Computed values

Within B3LYP, hexagonal lutetium manganite (P63cm) is found to have a calculated band gap E_g of 2.9 eV. In experiments on LuMnO3 (P63cm), the band gap is 1.1 eV (single crystal, onset of optical conductivity).
tetragonal CsAuBr3 perovskite was studied in vdW-DF-cx, where its lattice constant a equals 7.663 angstrom and its length of lattice vector c equals 11.269 angstrom. Experimentally, it has a = 7.787 Å (tetragonal distorted perovskite, single crystal, 298 K, single-crystal X-ray diffraction).
rutile tin dioxide (on the r2SCAN structure) was studied in PBEsol-1/2, where its calculated minimum direct energy gap equals 3.17 eV. In experiments on it, the band gap is 3.6 eV (tetragonal).
orthorhombic PbAlO(BO3) (Pnma) was studied in revPBE+D3, where its modulus of elasticity in shear (isotropic) equals 50.2 GPa, its isotropic modulus of elasticity E equals 126 GPa, its polycrystalline Poisson's ratio ν equals 0.256, its single-crystal elastic constant C11 equals 88.6 GPa, its single-crystal elastic constant C12 equals 36.0 GPa and its single-crystal elastic constant C13 equals 88.1 GPa.
Within PBE0, Tl3AsS4 (Pnma) (on the r2SCAN+rVV10 structure) is found to have a calculated minimum direct energy gap of 2.88 eV. When it is measured, the band gap is 1.8 eV.
Within rev-vdW-DF2, sulvanite Cu3VS4 is found to have a lattice constant a of 5.368 angstrom. Experiment gives it a = 5.391 Å (X-ray diffraction).
orthorhombic Bi2WO6 (bismuth tungstate) (Pca21) (on the r2SCAN structure) was studied in QSGW, where its calculated band gap E_g equals 4.4 eV.
rutile titanium dioxide (P42/mnm) (on the r2SCAN structure) was studied in GLLB-SC, where its calculated minimum direct energy gap equals 3.81 eV. As measured, it has a smallest direct gap of 3.2 eV (rutile).
Na2Ti2Sb2O (I4/mmm) was studied in revPBE (remark: in its own antiferromagnetic order), where its magnetic moment per atom equals 0.0 μB per atom.
Within r²SCAN+D3, phenacite (beryllium silicate) is found to have an ion-clamped dielectric constant of 2.74.
Within LDA, cubic Cd4As2I3 (Pa-3) is found to have a calculated band gap E_g of 1.4 eV.
hcp cobalt was studied in r²SCAN0, where its Debye temperature θ_D equals 479 K. When it is measured, the Debye temperature is 460 K (compiled low-temperature limit).
infinite-layer LaNiO2 was studied in PBE0, where its formation energy from the elements equals -2.5 eV atom⁻¹.
ThSi2-type uranium disilicide was studied in HSE06+D3, where its magnetic moment per atom equals 0.8 μB per atom.
Within PBE0, goslarite (ZnSO4·7H2O) is found to have a calculated minimum direct energy gap of 7.49 eV.
Within revTPSS, tetragonal Ti-Ag compound Ti2Ag (I4/mmm) is found to have an atomic volume of 17 A^3/atom.
SbAs (R3m) was studied in BLYP (remark: it relaxed far from the starting structure), where its formation energy from the elements equals 0.0 eV atom⁻¹.
K2Hg3Sn2S8 (Aea2) was studied in vdW-DF3-opt2, where its calculated minimum direct energy gap equals 1.69 eV.
Within r2SCAN, FeAl2O4 (Fd-3m) is found to have an atomic volume of 10 A^3/atom. Experiment gives FeAl2O4 (Fd-3m) a volume of 9.69 Å³/atom (diffraction).
orthorhombic CuSCN (copper(I) thiocyanate) (Pbca) was studied in r²SCAN-L, where its atomic volume equals 16 A^3/atom. In the lab, it shows a volume of 16.53 Å³/atom (diffraction).
Y3Ga5O12 (Ia-3d) was studied in LDA, where its total (electronic + ionic) dielectric constant equals 13. In the lab, Y3Ga5O12 (Ia-3d) shows a static permittivity of 11.56 (ceramic, sintered at 1500 C).
rock-salt RbCl (Fm-3m) was studied in AM05, where its atomic volume equals 37 A^3/atom. As measured, RbCl (Fm-3m) has a volume of 35.63 Å³/atom (diffraction).
Within LDA, orthorhombic cesium gadolinium zinc telluride CsGdZnTe3 (Cmcm) is found to have a spin magnetic moment of Gd of 6.87 Bohr magnetons.
cubic Y3Fe5O12 (YIG) (Ia-3d) was studied in r²SCAN+D4, where its lattice constant a equals 12.324 angstrom. Experimentally, it has a = 12.376 Å.